Computed values

formula	space group	system	method	remark	result	measured
Ga2La	P6/mmm, hexagonal	-	PBE	-	total density of states (TDOS) at E_F 0.527 states/eV per atom; average v_F 4.845 10⁵ m/s	-
Ni3PdSi2	P-3m1, trigonal	-	PET-OMat-S (machine-learned potential)	-	Voigt–Reuss–Hill shear modulus 61.05 GPa; polycrystalline Young's modulus (Hill) 165.2 GPa; second-order elastic constant C11 310.8 GPa; second-order elastic constant C12 199.8 GPa; second-order elastic constant C13 122.9 GPa; second-order elastic constant C33 229.0 GPa	-
Pb7S4Se3	R-3m, rhombohedral	-	PET-OMat-S (machine-learned potential)	-	cell volume per atom 28.3 A^3/atom	-
CHfNTi	P4/mmm, tetragonal	-	LDA	-	near-Fermi-level density of states (DOS, window half-width ≈ 0.2 eV) 0.304 states/eV per atom; average v_F 6.452 10⁵ m/s	-
MnO6SiSr2	P-3m1, trigonal	-	PBE0	not the ground state	highest spin moment of any atom 2.591 μ_B	-
BaCrSb2	I4/mmm	-	r²SCAN	-	near-Fermi-level density of states (DOS, window half-width ≈ 0.2 eV) 0.679 states/eV per atom; highest spin moment of any atom 3.743 μ_B	-
Cr2SSe	P4mm, tetragonal	in the Fe2SSe lattice	rev-vdW-DF2	-	near-Fermi-level density of states (DOS, window half-width ≈ 0.2 eV) 0.897 states/eV per atom; average v_F 2.334 10⁵ m/s; spin polarisation of the electronic states near the Fermi level 43.28 %; highest spin moment of any atom 0.445 μ_B	-
Ge2Se8SnZr	Pmm2, orthorhombic	P = 4 GPa	r2SCAN+rVV10	-	theoretical band gap 0.00 eV	-
Mo2S3Se	Pmn21, orthorhombic	+3% biaxial strain in (010), no Poisson relaxation	GFN1-xTB (tight binding)	doubtful: it relaxed to a cell whose proportions differ from the given one's by over 8%	strain energy 17.81 meV per atom; mean in-plane normal stress in the tension-positive convention 4.881 GPa	-
GeSSe	P21/m, monoclinic	-	LDA	doubtful	near-Fermi-level density of states (DOS, window half-width ≈ 0.2 eV) 0.154 states/eV per atom	-
O3SnZr	R3m, rhombohedral	-	PBEsol	-	hole effective mass (harmonic mean over directions) 0.892 m_0	-
hexagonal La2O3	P-3m1	+2.25% biaxial strain in the (0001) plane	PBE+D3(BJ)	-	cell volume per atom 16.8 A^3/atom	unstrained La2O3 (Ia-3): volume = 18.62 Å³/atom (diffraction)
Cr3P	I-42m, tetragonal	-	PET-OMat-S (machine-learned potential)	-	Voigt–Reuss–Hill shear modulus 98.11 GPa; polycrystalline Young's modulus (Hill) 256.5 GPa; second-order elastic constant C11 319.7 GPa; second-order elastic constant C12 204.7 GPa; second-order elastic constant C13 144.7 GPa; second-order elastic constant C33 368.6 GPa	-
quartz (O2Si)	P3221, trigonal	+1% [0001] uniaxial strain	PBEsol	-	strain energy 0.273 meV per atom; uniaxial stress σ (positive in tension) 0.911 GPa	-
fluorite-type LaH2	Fm-3m	-	PBEsol	-	near-Fermi-level density of states (DOS, window half-width ≈ 0.2 eV) 0.314 states/eV per atom; average v_F 5.124 10⁵ m/s	-
CuMnS2	R-3m, rhombohedral	-	PBEsol	-	cell volume per atom 15.7 A^3/atom	-
Sc5YN6	C2/m	-	PBEsol	without LO-TO splitting	maximum zone-center phonon frequency (no LO-TO splitting) 651 cm-1	-
InN5Sc4	Immm, orthorhombic	-	SevenNet-0 (machine-learned potential)	-	formation energy -1.52 eV/atom	-
zinc-blende AlP	-	under uniaxial strain of -4.5% in the [110] direction, other dimensions fixed	PET-OMat-S (machine-learned potential)	without LO-TO splitting	maximum zone-center phonon frequency (no LO-TO splitting) 453 cm-1	unstrained AlP (zincblende, F-43m): zone-centre TO phonon = 54.5 meV
Ag4VO4	I-4	-	r²SCAN	doubtful: it includes the strain energy of another functional's geometry	formation energy -1.09 eV/atom	-
Ag2Li2NbO12Ta3	R3, rhombohedral	biaxially strained by +1.6% in the (0001) plane	PBEsol	-	perpendicular strain ε_⊥ along the (0001) normal -1.207 %	-
CdMg2O4Zn	P4/mmm, tetragonal	-	PBEsol	-	formation energy -1.89 eV/atom	-
AlAsBiIn	Pmm2, orthorhombic	in the InAlAsSb lattice	PBE+D3(BJ)	doubtful	Voigt–Reuss–Hill shear modulus 23.69 GPa; polycrystalline Young's modulus (Hill) 62.74 GPa; Poisson's ratio from the Hill-averaged bulk and shear moduli 0.324; longitudinal acoustic velocity (polycrystalline average) 3.851 km/s; transverse acoustic velocity v_T in polycrystalline form 1.964 km/s; θ_D from elastic constants 213.8 K	-
Y3CdAlS7	P63	-	PBE0@PBE	-	theoretical minimum direct energy gap 4.010 eV	-
WMo3Te8	P-6m2	-	r²SCAN	-	theoretical minimum direct energy gap 1.027 eV	-
FeGa4La2Ni	Amm2, orthorhombic	biaxially strained by +3.6% in the (001) plane	PBE	-	cell volume per atom 21.3 A^3/atom	-
TaW	Cmmm, orthorhombic	-	PBE	-	near-Fermi-level density of states (DOS, window half-width ≈ 0.4 eV) 0.734 states/eV per atom	-
Mg2O3Zn	C2/m, monoclinic	biaxially strained by -1.5% in the (001) plane	MACE-MPA-0 (machine-learned potential)	-	strain energy 4.687 meV per atom; mean in-plane normal stress in the tension-positive convention -5.185 GPa	-
CuI	-	free-standing 2D crystal	GFN1-xTB (tight binding)	-	hole effective mass (harmonic mean over directions) 1.849 m_0	-
Y2Ni2BiSb	R3m	+1.5% biaxial strain in the (0001) plane	PBEsol	-	perpendicular strain ε_⊥ along the (0001) normal -1.100 %	-
PtCrO2	C2/m	-1.5% uniaxial strain along [001]	PBE	-	longest Cr–neighbour distance in the first coordination sphere 1.981 Å; mean ε_trans 0.617 %	-
W2MoO9	P4/mmm	-	PET-OMat-S (machine-learned potential)	-	B_0 211 GPa	-